First-principles data

Crystal & Space group & Case & Theory & Remark & Highest optical phonon frequency at Γ [cm⁻¹] & expt. \\
\hline
L12 NbZn3 & Pm-3m & - & GGA-PBE & without LO-TO splitting & 235 & - \\
TiO2-II & Pbcn & -0.5% uniaxial strain along [001] & PET-MAD-S 1.6 (machine-learned potential) & without LO-TO splitting & 799 & unstrained TiO2 (rutile, P42/mnm): highest zone-centre phonon = 826 cm⁻¹ (B2g, highest Raman-active mode) \\
monoclinic TaVS5 & C2/m, #12 & - & PET-MAD-S 1.6 (machine-learned potential) & without LO-TO splitting & 514 & - \\
cubic ordered Mg0.75Zn0.25O & Pm-3m, #221 & (001) in-plane biaxial strain of -0.8% & GGA-PBE & without LO-TO splitting & 519 & - \\
fluorite-type CoSi2 & - & +1.6% equibiaxial strain in (001), other strain components zero & rev-vdW-DF2 & without LO-TO splitting & 317 & - \\
hexagonal Ti4AlGeC2 & P-6m2, #187 & - & PET-OMat-S (machine-learned potential) & without LO-TO splitting & 639 & - \\
monoclinic Mn3Fe4Ni & C2/m, #12 & - & SevenNet-0 (machine-learned potential) & doubtful: it relaxed to a cell whose proportions differ from the given one's by over 8%; without LO-TO splitting & 249 & - \\
tetragonal K2Ge2Cl3Br3 & P-4m2, #115 & - & DFT-LDA & without LO-TO splitting & 222 & - \\
monoclinic PdCo5Al6 & C2/m, #12 & - & MACE-MPA-0 (machine-learned potential) & without LO-TO splitting & 367 & - \\
trigonal ordered ZnS0.5Te0.5 & P3m1, #156 & at 1 GPa & Stillinger-Weber (force field) & without LO-TO splitting & 424 & - \\
orthorhombic HfGeSi2O8 & Immm, #71 & - & RPBE & without LO-TO splitting & 877 & - \\
hexagonal MoP & - & (10-10) in-plane biaxial strain of -1% & r2SCAN meta-GGA & without LO-TO splitting & 419 & unstrained MoP (P-6m2): highest zone-centre phonon = 409 cm⁻¹ (single crystal, Raman at room temperature) \\
tetragonal YPaO4 & I4_1/amd, #141 & (001) in-plane biaxial strain of +3% & r2SCAN meta-GGA & without LO-TO splitting & 643 & - \\
B2 IrGa & - & - & GGA-PBEsol & without LO-TO splitting & 179 & - \\
tetragonal NbP & I4_1md, #109 & at 4 GPa & GGA-PBE & without LO-TO splitting & 392 & NbP (non-centrosymmetric body-centred tetragonal (NbAs type), I41md) at ambient pressure: highest zone-centre phonon = 389.2 cm⁻¹ (single crystal, 300 K, polarized micro-Raman) \\
ceria (CeO2) & Fm-3m & +1% uniaxial strain along [110] & PET-OMat-S (machine-learned potential) & without LO-TO splitting & 418 & unstrained CeO2 (cubic fluorite, Fm-3m): highest zone-centre phonon = 464 cm⁻¹ (ceramic, 300 K, Raman scattering) \\
tetragonal BaGa2ZrO6 & P4/mmm, #123 & - & PET-OMat-S (machine-learned potential) & without LO-TO splitting & 758 & - \\
hexagonal Cu3PBi & P-6m2, #187 & - & PET-MAD-S 1.6 (machine-learned potential) & without LO-TO splitting & 470 & - \\
α-PbO & P4/nmm, #129 & (001) in-plane biaxial strain of -1% & rev-vdW-DF2 & without LO-TO splitting & 411 & - \\
trigonal Ga6P5As & P3m1, #156 & under +6.75% shear between [0001] and [1-100] & GGA-PBEsol & without LO-TO splitting & 379 & - \\
cubic Na2O & Fm-3m, #225 & - & GGA-PBEsol & without LO-TO splitting & 281 & - \\
orthorhombic CaPbZr2O6 & Pmm2, #25 & - & SevenNet-0 (machine-learned potential) & without LO-TO splitting & 769 & - \\
trigonal GaAlCO & P3m1, #156 & - & revPBE & without LO-TO splitting & 655 & - \\
zinc-blende GaN & - & +1.5% [111] uniaxial strain & GGA-PBEsol & without LO-TO splitting & 531 & unstrained GaN (F-43m): highest zone-centre phonon = 552 cm⁻¹ \\